{"formula": "Ag5TeSe2", "sg": "I4/mmm", "xc": "r2SCAN+rVV10", "atomic volume [Å³ per atom]": 21}
{"formula": "YAuZn₃", "sg": "P2₁/m", "xc": "r2SCAN", "atomic volume [Å³ per atom]": 18}
{"formula": "Nb₂In", "sg": "I4/mmm", "xc": "r2SCAN", "atomic volume [Å³ per atom]": 19}
{"formula": "CsCoHfS₃", "sg": "P2₁/m", "xc": "r2SCAN", "atomic volume [Å³ per atom]": 25}
{"formula": "HfZr₂Pt₂", "sg": "P4/mbm", "xc": "r2SCAN", "atomic volume [Å³ per atom]": 20}
{"formula": "Na₂ThGeS₄", "sg": "P2/m", "xc": "r2SCAN", "atomic volume [Å³ per atom]": 23}
{"formula": "KSn₂", "sg": "P6₃/mmc", "xc": "r2SCAN", "atomic volume [Å³ per atom]": 31}
{"formula": "Eu2SI2", "sg": "R-3m", "xc": "r2SCAN+rVV10", "atomic volume [Å³ per atom]": 35}
{"formula": "C6H16N2O6", "sg": "P21", "lab value": "volume = 8.25 Å³/atom (293 K, diffraction)", "xc": "r2SCAN+rVV10", "atomic volume [Å³ per atom]": 8}
{"formula": "Ag₁₅In₄Al", "sg": "P4/mmm", "xc": "r2SCAN", "atomic volume [Å³ per atom]": 18}
{"formula": "Mg4In5Sn", "sg": "P4/mmm", "xc": "r2SCAN", "atomic volume [Å³ per atom]": 24}
{"formula": "fluor-buergerite (NaFe₃Al₆Si₆O₂₁(BO₃)₃F)", "lab value": "volume = 10.45 Å³/atom (diffraction)", "xc": "r2SCAN+U", "atomic volume [Å³ per atom]": 10}
{"formula": "Rh₁₂Ir₃Pt", "sg": "P4/mmm", "xc": "r2SCAN", "atomic volume [Å³ per atom]": 14}
{"formula": "Fe3Rh2Ir3", "sg": "Pmmm", "xc": "r2SCAN", "atomic volume [Å³ per atom]": 13}
{"formula": "PtCu5Zn6", "sg": "Cmmm", "xc": "r2SCAN", "atomic volume [Å³ per atom]": 13}
{"formula": "CsRbHg₂F₈", "sg": "I4̄", "xc": "r2SCAN", "atomic volume [Å³ per atom]": 18}